Calculated properties

Calculations on Ga₅N₂PAs₂ (R3m) (-2.4% biaxial strain in the (0001) plane) with DFT (r2SCAN) yield a lattice constant a of 3.574 angstrom, a lattice parameter c of 45.67 angstrom, a crystallographic density Dx of 5.496 g/cm3, a mean nearest-neighbor separation of 2.148 angstrom, a min. P–1NN distance of 2.270 angstrom and a largest P–ligand distance in the first coordination shell of 2.308 angstrom.
With DFT (LDA), we obtain for stibnite antimony trisulfide (+0.75% shear strain between [001] and [010]) a calculated band gap of 1.2 eV. As measured, unstrained Sb2S3 (orthorhombic, Pnma) has a band gap of 1.7 eV (300 K).
Calculations on Ti₄GaC₂O (P-6m2) with hybrid DFT (HSE06) (remark: without LO-TO splitting) yield a top zone-centre optical mode of 698 cm⁻¹.
Calculations on C₈H₆O₄ (P-1) with r2SCAN+D3(BJ) yield a min. optical phonon freq. at Γ (imag. as negative) of 68.62 cm⁻¹.
With evGW0@r2SCAN, we obtain for Ga₄AlInN₆ (Cmmm) (-1.6% uniaxial strain along [001]) a calculated band gap of 1.3 eV.
With DFT-PBEsol, we obtain for In3CuO (P4/mbm) (on the lattice of Sc3CuO) an electronic DOS in a window of about ±0.2 eV centered on the Fermi energy of 0.294 states/eV per atom.
Calculations on CoPdSi₄ (P4/mmm) with DFT (r2SCAN) yield a cell volume per atom of 14 Å3/atom.
With PBEsol+DMFT, we obtain for Zr2Fe2In (P4/mbm) a maximum PM-phase persistent d-shell moment of 0.875 μB, an instantaneous d-shell moment (maximum over sites) of 1.927 μB and a mass enhancement m*/m of 2.019.
With hybrid DFT (HSE06), we obtain for K₂SiBr₆ (I4/m) a cell volume per atom of 32 Å3/atom.
Calculations on NiPt (P2/m) (+3% uniaxial strain along [001]) with DFT (r2SCAN) yield an electronic DOS in a window of about ±0.4 eV centered on the Fermi energy of 0.954 states/eV per atom, an electron spin polarization in an energy window around EF of -53.12 % and a largest local magnetic moment (spin contribution) of 0.945 μB. Experiment gives unstrained Ni0.5Pt0.5 (alloy, Fm-3m) an ordered moment of 0.28 μB (for Ni, magnetic diffuse neutron scattering).
Calculations on Co₃NiCu₂ (P4mm) (+1% biaxial strain in the (001) plane) with DFT-PBEsol yield a cell volume per atom of 11 Å3/atom.
With hybrid DFT (HSE06), we obtain for SrGa₂P₂ (P6₃/mmc) a calculated smallest direct gap of 1.163 eV and a median optical excitation energy of 4.357 eV.
With DFT-PBEsol, we obtain for TaNb₃As₂P₂ (C2) (+1.5% biaxial strain in the (001) plane) an electronic DOS in a window of about ±0.2 eV centered on the Fermi energy of 0.155 states/eV per atom, a strain energy of 9.354 meV per atom and a mean biaxial stress (tension positive) of 6.152 GPa.
Calculations on PtNi₃Si₂ (P-6m2) with hybrid DFT (HSE06) yield a calculated band gap of 0.0 eV.
Calculations on C₅H₈F₄N₂O (C2/c) with HSE06+D3(BJ) (remark: doubtful) yield an orientationally averaged effective hole mass (harmonic average) of 9.101 m_e.
Calculations on SiCl₃ (R-3) with rev-vdW-DF2 yield a cell volume per atom of 28 Å3/atom.